DFT results

HSE06@PBE gives monoclinic hafnium(IV) oxide (P21/c) (-0.75% (001) biaxial strain) a calculated direct band gap of 6.002 eV. Experimentally, unstrained HfO2 (monoclinic, P21/c) has a smallest direct gap of 5.61 eV (powder, 300 K, diffuse reflectance).
MACE-MPA-0 (machine-learned potential) predicts that Cu2InGaO4 (P-3m1) (+2.4% uniaxial strain along [1-100], other dimensions held) has a lowest zone-centre optic mode frequency (negative when imaginary) of 39.85 cm-1.
PBEsol predicts that zuktamrurite (iron diphosphide) has a calculated direct band gap of 0.668 eV.
PBE predicts that MgZnO2 (P3m1) (-3% uniaxial strain along [0001]) has a static k value of 8.
LDA gives Mg3CdZn2O6 (Cm) a calculated direct band gap of 1.168 eV.
PBEsol gives α-zirconium monosilicide (Pnma) (-3% (001) biaxial strain) an atomic volume of 17 Å³/atom. In experiments on unstrained ZrSi (Pnma), the volume is 17.41 Å³/atom (diffraction).
WC gives hexagonal close-packed lanthanum metal an atomic volume of 35 Å³/atom. Experiment gives La (Fm-3m) a volume of 37.13 Å³/atom (diffraction).
PBE predicts that Y2Al3BN6 (P3m1) (same cell size and shape as Sc2Al3BN6) has a hole effective mass mh* harmonically averaged over directions of 0.791 m_e.
PBEsol gives Li2Si2O5 (I41/a) (remark: doubtful) a hole effective mass mh* harmonically averaged over directions of 1.783 m_e.
HSE06@PBE predicts that ordered AlP0.5As0.5 (R3m) (uniaxial strain ∥ [1-100]: -0.5%) has a calculated band gap of 2.0 eV.
PBE+D3(BJ) gives ordered In0.75Ga0.25P (Pmm2) (-1.5% (001) biaxial strain) a hole effective mass mh* harmonically averaged over directions of 0.158 m_e.
r2SCAN gives disilicon dinitride oxide (Si2N2O) (Cmc21) ((100) plane strained biaxially by +2%, remaining dimensions unchanged) a calculated band gap of 5.3 eV.
PBE+D3(BJ) gives ordered Hf0.5Ti0.5SSe (P3m1) an enthalpy of formation of -1.4 eV/atom.
PET-OMat-S (machine-learned potential) predicts that ordered ZnGa1.75Al0.25 (Amm2) has an atomic volume of 19 Å³/atom.
HSE06@PBE predicts that LiCl (P63mc) (at 3 GPa) has a calculated band gap of 7.5 eV. In experiments on LiCl (rock salt, Fm-3m) at ambient pressure, the band gap is 9.4 eV (mostly low-temperature values).
PBEsol predicts that BaGaBO3F2 (P63/m) has an electron effective mass m* of 0.49 m_e.
HSE06@PBE predicts that MgZrF6 (Fm-3m) (at 10 GPa) has a calculated direct band gap of 9.854 eV.
PBE gives ordered Mg0.25Cd0.25Zn0.5O (P1) (P1 ordering, 73% unlike pairs) an atomic volume of 13 Å³/atom.
MS2 gives HgSiNAs (P3m1) (remark: doubtful: it includes the strain energy of another functional's geometry) an enthalpy of formation of 0.2 eV/atom.
PBEsol gives monostrontium ruthenate (SrRuO3) (Imma) (at 5 GPa) a density of states at the Fermi level of 0.477 states/eV per atom, a spin polarization ratio near the Fermi energy of -0.35 %, a maximum local spin moment of 1.162 μ_B and a relative enthalpy ΔH vs. the Cmcm polymorph of -32.58 meV/atom. In experiments on SrRuO3 (Pnma) at ambient pressure, the ordered moment is 1.4 μB (for Ru, neutron powder diffraction).
LDA predicts that VW2CN2 (P3m1) (at 2 GPa) has a calculated band gap of 0.0 eV.
HSE06 gives a nanosheet of chromic bromide (CrBr3) (biaxial in-plane strain ε = +0.5%) an electron affinity χ of 4.7 eV.
HSE06 gives ordered LiTa0.5Nb0.5O3 (R3) a calculated band gap of 5.0 eV.
PBE gives AgGaSeTe (P4/mmm) a volumetric mass density of 6.845 g cm⁻³, a mean nearest-neighbour distance of 2.855 Å, a lattice parameter a of 4.038 Å, a c-axis lattice parameter of 5.717 Å and a mean Ag-site bond distance (CN = 6) of 2.856 Å.